{"formula": "ordered Mg₀.₅Zn₀.₅S₀.₅Se₀.₅", "sg": "P3m1", "case": "under biaxial strain of +1% in the (0001) plane", "xc": "PET-OMat-S (machine-learned potential)", "cell volume per atom [Å³ per atom]": 23.7}
{"formula": "IrCoSi₂", "sg": "P2₁", "xc": "GGA-PBE", "cell volume per atom [Å³ per atom]": 12.3}
{"formula": "ordered Mg₀.₇₅Zn₀.₂₅O", "sg": "Pm3̄m", "case": "+1.2% [111] uniaxial strain", "xc": "rigid-ion Morse (force field)", "cell volume per atom [Å³ per atom]": 9.5}
{"formula": "ordered Mg₂Si₀.₅Ge₀.₅", "sg": "P4/mmm", "case": "-1.5% [100] uniaxial strain", "xc": "PET-MAD-S 1.6+D3(BJ) (machine-learned potential)", "cell volume per atom [Å³ per atom]": 20.7}
{"formula": "MgCr2S4", "sg": "Fd-3m", "case": "at 5 GPa", "xc": "AM05", "cell volume per atom [Å³ per atom]": 17.5}
{"formula": "NiCu₂Al₂", "sg": "R3m", "xc": "GGA-PBEsol", "cell volume per atom [Å³ per atom]": 12.5}
{"formula": "HfTi₂V₂N₅", "sg": "R3m", "xc": "GFN1-xTB (tight binding)", "remark": "doubtful: it relaxed to a cell whose proportions differ from the given one's by over 8%", "cell volume per atom [Å³ per atom]": 8.7}
{"formula": "δ-WN", "case": "under biaxial strain of -2.25% in the (0001) plane", "xc": "AM05", "cell volume per atom [Å³ per atom]": 9.8, "observed": "unstrained WN (P-6m2): volume = 10.23 Å³/atom (diffraction)"}
{"formula": "ordered Sn₀.₅Ge₀.₂₅Si₀.₂₅O₂", "sg": "C2", "case": "-3% [100] uniaxial strain", "xc": "GGA-PBEsol", "cell volume per atom [Å³ per atom]": 15.4}
{"formula": "MoReS₂Se₂", "sg": "Pm", "case": "under biaxial strain of -2.4% in the (001) plane", "xc": "PBE+D3(BJ)", "cell volume per atom [Å³ per atom]": 17.8}
{"formula": "ordered Si₀.₅Ge₀.₅O₂", "sg": "Pmn2₁", "xc": "MACE-MPA-0+D3(BJ) (machine-learned potential)", "cell volume per atom [Å³ per atom]": 8.7}
{"formula": "Sr₂TiNbO₆", "sg": "P4/mmm", "case": "under biaxial strain of +1.5% in the (001) plane", "xc": "GGA-PBEsol", "cell volume per atom [Å³ per atom]": 12.7}